Formula	Space group	Case	Method	Result	expt.
NiAs-type TiS	-	(10-10) plane strained biaxially by -2.4%	HSE	minimum optical phonon frequency ω_min at the Γ point (imaginary modes negative) 267.2 cm^-1	-
PtNiGe₂Si₂	R-3m	-	SevenNet-0 (machine-learned potential)	Voigt–Reuss–Hill shear modulus 16.78 GPa; Young's modulus (Voigt–Reuss–Hill average) 48.23 GPa; C11 136.3 GPa; C12 107.5 GPa; C13 128.4 GPa; C33 200.2 GPa	-
Ba₂HFCl₂	P-4m2	-	r²SCAN+rVV10	calculated band gap E_g 4.27 eV	-
InGa3Sb4	Pm	-	GGA-PBEsol	calculated band gap E_g 0.00 eV	Ga0.75In0.25Sb (alloy, F-43m): band gap = 0.5 eV (polycrystal, 300 K, electrical and optical)
Ti₄Fe	I4/m	P = 12 GPa	AM05	volume 13.8 Å³ per atom	-
KGeH₃	P2₁/m	-	GGA-PBEsol	static dielectric constant ε_0 7.6	-
epsilon1-Cu3Ge	Pmmn	-1.5% biaxial strain in the (001) plane	r²SCAN	minimum optical phonon frequency ω_min at the Γ point (imaginary modes negative) 96.33 cm^-1	-
Pt₄TiGa₃Ge₄	P-43m	-	r²SCAN	theoretical density 10.38 g/cm³; mean nearest-neighbour (NN) spacing 2.569 Å; a 5.966 Å; mean distance d_avg of the 4 nearest atoms from the Ti site 2.541 Å	-
Na₂In₂OSe₃	C2	-	HSE	calculated band gap E_g 2.21 eV	-
ordered AgI₀.₇₅Br₀.₂₅	I-42m	-	SevenNet-0 (machine-learned potential)	E_form -0.41 eV atom⁻¹	-
Ta₄AlW₅	P4/mmm	(001) plane strained biaxially by -1%	SevenNet-0 (machine-learned potential)	minimum optical phonon frequency ω_min at the Γ point (imaginary modes negative) 41.16 cm^-1	-
ordered Ge₀.₅Sn₀.₅PbC	I-4m2	-	r²SCAN	minimum optical phonon frequency ω_min at the Γ point (imaginary modes negative) 39.49 cm^-1	-
MgCdZn3S5	R3m	+1% uniaxial strain along [1-100]	MACE-MPA-0 (machine-learned potential)	strain energy 0.461 meV atom⁻¹; tension-positive uniaxial stress 0.677 GPa	-
TaNb₂Ga	P4/mmm	-	PET-OMAD-S (machine-learned potential)	Voigt–Reuss–Hill shear modulus 60.53 GPa; Young's modulus (Voigt–Reuss–Hill average) 161.1 GPa; C11 217.3 GPa; C12 159.8 GPa; C13 106.1 GPa; C33 250.9 GPa	-
ordered In₀.₂Al₀.₈As₀.₈P₀.₂	R3m	-	GGA-PBEsol	C13 38.31 GPa; C33 138.2 GPa; C44 32.41 GPa; polycrystalline Poisson's ratio ν (Hill average) 0.277; Vickers hardness (empirical model) 5.622 GPa; longitudinal sound velocity v_l (polycrystalline) 5.531 km s⁻¹	-
ScSb	P63/mmc	-	PET-OMAD-S (machine-learned potential)	volume 30.2 Å³ per atom	ScSb (Fm-3m): volume = 25.14 Å³/atom (diffraction)
ScAgTe₂	P-3m1	-	GW (G0W0@r²SCAN)	calculated band gap E_g 1.09 eV	-
MgHf2Zn	P4mm	-	GGA-PBEsol	K_0 84 GPa	-
zinc-blende CdSe	F-43m	+1% biaxial strain in the (110) plane	r²SCAN	minimum optical phonon frequency ω_min at the Γ point (imaginary modes negative) 160.2 cm^-1; isotropic average of the lattice thermal conductivity tensor at 300 K 9.012 W m-1 K-1; average lattice thermal conductivity of the isotopically pure crystal at 300 K 9.311 W m-1 K-1	unstrained CdSe (P63mc): thermal conductivity = 0.063 W/(cm K), or 6.3 W/(m K) (300 K)
K₂SO₃	P-3m1	-	G0W0+BSE	lowest direct exciton binding energy 2.154 eV; E_opt (first bright exciton) 6.330 eV; n(589 nm) with excitonic effects 1.606	-
GaAl2PAs2	I-4m2	-1% uniaxial strain along [001]	r²SCAN	minimum optical phonon frequency ω_min at the Γ point (imaginary modes negative) 95.63 cm^-1; isotropic average of the lattice thermal conductivity tensor at 300 K 36.56 W m-1 K-1; κ_L perpendicular to c at 300 K 40.96 W m-1 K-1; average lattice thermal conductivity of the isotopically pure crystal at 300 K 37.15 W m-1 K-1	-
GaAl3N3P	Amm2	-0.5% uniaxial strain along [010]	GGA-PBEsol	volume 12.7 Å³ per atom	-
Sr₂GaBiO₆	C2/m	-	r²SCAN	mean distance d_avg of the 4 nearest atoms from the Ga site 1.988 Å	-
MgScNO	Pmma	-	GGA-PBEsol	volume 12.2 Å³ per atom	-